compound; symmetry; case; measured; functional; remark; result
V2Ag4O7; Pbca; -; -; revPBE+D3; -; atomic volume 13.7 Å³/atom
PbFeO4B; Pnma; -; -; DFT-r2SCAN; in its own antiferromagnetic order; net magnetic moment μ 0.00 μB/atom
MoF5; C2/m; -; -; revPBE; it relaxed far from the starting structure; spin moment per Mo atom 0.46 μ_B
fcc Pd; -; -; -; vdW-DF2; -; spin moment per Pd atom 0.35 μ_B
GdScS3; Pnma; -; -; BEEF-vdW; -; spin moment per Gd atom 6.89 μ_B
1T-VSe2; -; -; -; revPBE+D3; -; atomic volume 17.9 Å³/atom
CoNb2O6; Pbcn; -; a = 14.148, b = 5.712, c = 5.045 Å (diffraction, on the paper's own axes); r²SCAN+D4; -; "lattice constant a 14.081 Å; b lattice parameter 5.708 Å; c lattice constant 5.022 Å"
demicheleite-(Br) (BiSBr); -; -; a = 8.02, b = 4.01, c = 9.7 Å (diffraction, on the paper's own axes); RPBE; it relaxed far from the starting structure; "lattice constant a 9.649 Å; b lattice parameter 4.199 Å; c lattice constant 12.629 Å"
perovskite ScPrO3; -; -; -; r²SCANh; -; optical dielectric constant 4.34
Cs2Hg3S4; Ibam; -; volume = 29.19 Å³/atom (293 K, diffraction); r²SCAN+rVV10; -; atomic volume 29.0 Å³/atom
trirutile-type Ta2MgO6; -; -; -; PBE+D3; -; formation energy from the elements -2.90 eV per atom
Hg3Bi2S2Cl8; C2/m; -; -; HSEsol; -; formation energy from the elements -0.81 eV per atom
RbH2PO4; I-42d; -; -; PBE+D3; -; calculated smallest direct gap 5.64 eV
orthorhombic NiSi; Pnma; -; formation enthalpy = -85.3 kJ/mol (298 K); optB86b-vdW; -; formation energy from the elements -0.50 eV per atom
CsCl-type IrLu; -; -; volume = 18.50 Å³/atom (diffraction); DFT-PBE; -; atomic volume 19.0 Å³/atom
Pd2EuSi2; I4/mmm; -; -; DFT-PBE; -; spin moment per Eu atom 6.64 μ_B
calcite CaCO3; R-3c; -; C33 = 83.1 GPa (calcite, single crystal, 298 K), C44 = 32.7 GPa (calcite, single crystal, 298 K), C66 = 46 GPa (Brillouin scattering); DFT-PBE; -; "elastic modulus C33 82.5 GPa; elastic modulus C44 31.5 GPa; elastic modulus C66 43.7 GPa"
CdNa2Ge2S6; Cc; -; volume = 23.99 Å³/atom (296 K, diffraction); AM05; -; atomic volume 24.8 Å³/atom
InYBa2Te5; Cmc2_1; on the r2SCAN+rVV10 structure; band gap = 1.36 eV (powder, diffuse reflectance); evGW0; -; calculated bandgap energy 1.90 eV
CdEr2S4 spinel; -; -; -; vdW-DF2; -; formation energy from the elements -1.84 eV per atom
GdScO3; Pnma; -; -; BLYP; in its own antiferromagnetic order; net magnetic moment μ 0.00 μB/atom
Ta4AlC3; P63/mmc; -; shear modulus = 132 GPa, Young's modulus = 324 GPa, Poisson's ratio = 0.23 (β); BEEF-vdW; -; "polycrystalline shear modulus G 152 GPa; polycrystalline Young's modulus E 377 GPa; isotropic Poisson ratio ν 0.235; elastic modulus C11 441 GPa; elastic modulus C12 149 GPa; elastic modulus C13 146 GPa"
chalcopyrite ZnSiP2; -; -; -; vdW-DF-cx; -; "polycrystalline shear modulus G 54.3 GPa; polycrystalline Young's modulus E 136 GPa; isotropic Poisson ratio ν 0.251; elastic modulus C11 141 GPa; elastic modulus C12 63.4 GPa; elastic modulus C13 67.8 GPa"
orthorhombic ZnSiN2; -; -; a = 5.246, b = 6.28, c = 5.022 Å (powder XRD, on the paper's own axes); PBE+D3; -; "lattice constant a 5.240 Å; b lattice parameter 6.255 Å; c lattice constant 5.034 Å"